Simulation summary

Within r2SCAN, Ti3 V1 (Pmmn) (non-spin-polarized) is found to have an atomic volume of 16.2 A^3/atom.
MgCdZn2Se4 (I-4) was studied in r2SCAN, where its atomic volume equals 25.0 A^3/atom.
Hf2TaSi2 (P4/mbm) was studied in r2SCAN, where its atomic volume equals 17.1 A^3/atom.
Within r2SCAN, Pu1 Sn3 (Pm-3m) is found to have an atomic volume of 25.5 A^3/atom. Measurements on it find a volume of 24.81 Å³/atom (diffraction).
Within r²SCAN+rVV10, Ba1 S4 Sn3 (Pm) is found to have an atomic volume of 26.4 A^3/atom.
Within r²SCAN+rVV10, L10 TiRh is found to have an atomic volume of 14.6 A^3/atom. In experiments on it, the volume is 14.95 Å³/atom (diffraction).
Within r2SCAN, Nd1 Th8 (I4/mmm) is found to have an atomic volume of 32.2 A^3/atom.
Mn1 Pd5 (P-62m) was studied in r2SCAN, where its atomic volume equals 15.0 A^3/atom.
Within r2SCAN, Al1 La2 Ni4 Si3 (P4mm) is found to have an atomic volume of 16.7 A^3/atom.
Mg2GeSiN4 (Pmn21) was studied in r²SCAN+rVV10, where its atomic volume equals 11.1 A^3/atom.
Within r2SCAN, Al3 Fe8 (R-3m) is found to have an atomic volume of 12.1 A^3/atom.
Within r²SCAN+rVV10, La2SnSe (R-3m) is found to have an atomic volume of 32.0 A^3/atom.
Ga2SiS (I-42d) was studied in r2SCAN, where its atomic volume equals 21.5 A^3/atom.
Ir1 Mo1 Ti2 (Fm-3m) was studied in r2SCAN, where its atomic volume equals 15.0 A^3/atom.
Co3 Sn7 (Im-3m) was studied in r2SCAN, where its atomic volume equals 19.3 A^3/atom.
CaY3Rh8 (R3m) was studied in r2SCAN, where its atomic volume equals 17.6 A^3/atom.
Ge4 Mn4 Zr3 (Immm) was studied in r2SCAN, where its atomic volume equals 16.7 A^3/atom.
S1 Sc2 Zn1 (Cmcm) was studied in r2SCAN, where its atomic volume equals 18.5 A^3/atom.
Pa1 Zn3 (P63/mmc) was studied in r2SCAN, where its atomic volume equals 18.3 A^3/atom.
Within r2SCAN, CaB4 (P4/mbm) is found to have an atomic volume of 10.4 A^3/atom.
Within r2SCAN, zinc-blende GeSi (F-43m) is found to have an atomic volume of 21.3 A^3/atom.
CePd2Sn3 (Pbcm) was studied in r2SCAN, where its atomic volume equals 22.7 A^3/atom.
Within r2SCAN, Cs2MgF4 (I4/mmm) is found to have an atomic volume of 18.4 A^3/atom.
Cu8 Ga1 (I4/mmm) was studied in r2SCAN, where its atomic volume equals 11.8 A^3/atom.
Within r²SCAN+rVV10, Fe3 Ga1 Si2 (P6/mmm) is found to have an atomic volume of 13.4 A^3/atom.
Within r2SCAN, Hf1 O4 W1 (P2/c) is found to have an atomic volume of 11.9 A^3/atom.
rhombohedral perovskite BiAlO3 was studied in r2SCAN, where its atomic volume equals 11.1 A^3/atom.
N8 O6 P6 Sr3 (P-3) was studied in r2SCAN, where its atomic volume equals 12.1 A^3/atom. Measurements on it find a volume of 12.08 Å³/atom (293 K, diffraction).
Within r²SCAN+U, Be1 Mg1 Te2 (I-42d) is found to have an atomic volume of 27.8 A^3/atom.
Cr7 O24 P6 (P-1) was studied in HSE06, where its atomic volume equals 10.9 A^3/atom.
Within r2SCAN, Al1 Fe14 W1 (P4/mmm) is found to have an atomic volume of 12.0 A^3/atom.
Within HSE06, Bi1 Ca2 Mn1 O6 (Cmc21) is found to have an atomic volume of 14.7 A^3/atom.